DFT results

* Zn3SSeTe (Pm), Bi substituting for Te (site 1 of 2), 1 in 4: WC calculated ε(lowest unoccupied) − ε(highest occupied) 0.000 eV
* Ag2HgSiS3Te (010) (Cm, No. 8), 4.0 Å film: HSEsol ionisation energy 5.95 eV
* HfZrCSi (110) (P4/mmm, No. 123), 5.0 Å film: r2SCAN mean distance to the closest neighbouring atom 2.348 angstrom, z_max − z_min of the slab's atomic positions 3.575 angstrom, smallest interatomic separation 2.125 angstrom
* AgAl (Fmm2), Pb substituting for Ag (site 2 of 4), 1 in 12: r2SCAN DOS near EF (about ±0.4 eV) 0.353 states/eV per atom
* tetragonal Ru2Si3 (P-4c2): r2SCAN average volume per atom 13.8 Å^3/atom; vs experimental value: volume 13.47 Å³/atom (diffraction)
* A15 V3Ge (Pm-3n), Sb substituting for Ge, 1 in 8: r2SCAN+SOC substitutional energy 0.52 eV
* ordered Hf0.5Ti0.5PtSe3Te (P1, No. 1): r2SCAN calculated E_gap 0.00 eV
* BeZn4S5 (11-20) (R3m, No. 160), 7.4 Å film: HISS calculated E_gap 4.38 eV
* CaGa4 (I4/mmm, No. 139), point defect La_Ca, 1 in 9: PBEsol DOS near EF (about ±0.4 eV) 0.255 states/eV per atom
* NbSe2 (Cm, No. 8): HSE06+D3(BJ) average volume per atom 20.2 Å^3/atom; vs experimental value: NbSe2 (P-6m2): volume 21.56 Å³/atom (diffraction)
* Ti6Ga2C (P-62m, No. 189): SOGGA11 DOS near EF (about ±0.4 eV) 0.893 states/eV per atom
* L12 CrPt3, point defect Li_Cr, 1 in 8: PBEsol DOS near EF (about ±0.4 eV) 1.067 states/eV per atom, spin polarisation near the Fermi level 55.45 %, net spin magnetisation per cell 17.03 μ_B, largest atomic spin magnetic moment 2.667 μ_B